Calculated properties

| Formula | Space group | Case | Functional | Remark | Result | expt. |
|---|---|---|---|---|---|---|
| Ru3Cu2Ag | P3m1 | - | MACE-MPA-0 (machine-learned potential) | - | bulk modulus B 178 GPa | - |
| NaLaAuP | F-43m | - | PET-OMat-S (machine-learned potential) | - | cell volume per atom 23 Å^3/atom | - |
| ordered Ca0.5Sr0.5F | R-3m | - | GGA-PBEsol | - | bulk modulus B 43 GPa | - |
| CoPt3Si8 | Cmmm | - | HSE | - | bulk modulus B 178 GPa | - |
| AsSeBr | P2_1/m | - | rVV10 | - | directionally averaged hole effective mass (harmonic mean) 1.014 m_0; modulus of rigidity (Hill average) 12.26 GPa; Young's modulus (Voigt–Reuss–Hill average) 31.84 GPa; Poisson's ratio (Voigt–Reuss–Hill average) 0.298 | - |
| Ag5AuCu2 | I4/mmm | - | MACE-MPA-0 (machine-learned potential) | - | stiffness matrix element C44 44.54 GPa; Poisson's ratio (Voigt–Reuss–Hill average) 0.356; v_L (polycrystal) 3.566 km/s; transverse wave speed c_T in a polycrystalline solid 1.686 km/s; Debye temperature derived from elastic moduli 221.5 K | - |
| RbSnInBr4Cl2 | C2 | - | HSE | - | electron band mass 0.91 m_0 | - |
| BaNiRhGe2 | I-4m2 | - | r²SCAN | - | c-axis resistivity–mean free path product 41.99 10⁻¹⁶ Ω m² | - |
| ScSi2 | Cmcm | on the lattice of ScGe2 | HSE | - | D(E) averaged from about 0.2 eV below to about 0.2 eV above E_F 0.324 states/eV per atom | - |
| TiRh | Cmcm | - | r2SCAN+SOC | - | cell volume per atom 15 Å^3/atom | TiRh (P4/mmm): volume 14.95 Å³/atom (diffraction) |
| Mg2Cu3Bi | R-3m | - | HSE | - | lowest q = 0 optical phonon frequency ν_opt (minus sign if imaginary) 55.89 cm^-1 | - |
| Cu2HgGeS3Te | Cm | - | PET-OMat-S (machine-learned potential) | - | bulk modulus B 58 GPa | - |
| Ca2RhSi | Amm2 | - | OFR2 | - | cell volume per atom 24 Å^3/atom | - |
| HgCd2S2Se | I-4m2 | - | EV93 | - | computed E_g (direct) 0.958 eV | - |
| Mg3InAlS6 | R3m | - | PET-OMat-S+D3(BJ) (machine-learned potential) | - | stiffness matrix element C44 11.18 GPa; Poisson's ratio (Voigt–Reuss–Hill average) 0.385 | - |
| Pd5Mn | Cmmm | - | r2SCAN+rVV10 | - | net magnetic moment μ 0.9 μ_B/atom | - |
| ordered LaOBr0.5I0.5 | P4mm | - | r²SCAN | - | cell volume per atom 25 Å^3/atom | - |
| MoCo5 | P-62m | - | r²SCAN | doubtful | mass density 9.552 g/cm^3; mean nearest-neighbour distance 2.485 Å; lattice constant a 4.373 Å; c 4.100 Å; average of the 12 shortest interatomic distances from the Mo site 2.541 Å | - |
| ordered InP0.25As0.5Sb0.25 | I-4 | - | r²SCAN | - | cell volume per atom 29 Å^3/atom | - |
| W5MoN6 | P3m1 | - | r²SCAN | - | phonon-induced electrical resistivity parallel to the basal plane at 300 K 74.50 uOhm cm; phonon-limited resistivity along the c axis at 300 K 48.95 uOhm cm; λ 1.419; electron MFP at 300 K 1.687 nm | - |
| TiAuAl2 | P4/mmm | - | HSE | - | stiffness matrix element C13 88.71 GPa; stiffness matrix element C33 211.6 GPa; stiffness matrix element C44 78.78 GPa; Poisson's ratio (Voigt–Reuss–Hill average) 0.272; v_L (polycrystal) 5.436 km/s; transverse wave speed c_T in a polycrystalline solid 3.043 km/s | - |
| SrCa5P3At3 | Cm | - | HSE | - | computed energy gap 2.5 eV | - |
| GaAl2As3 | I-4m2 | -2% uniaxial strain along [001] | r²SCAN | - | computed E_g (direct) 1.602 eV | - |
| iron disilicide | P4/mmm | -2.4% biaxial strain parallel to (001) | r²SCAN | - | lowest q = 0 optical phonon frequency ν_opt (minus sign if imaginary) 249.4 cm^-1 | - |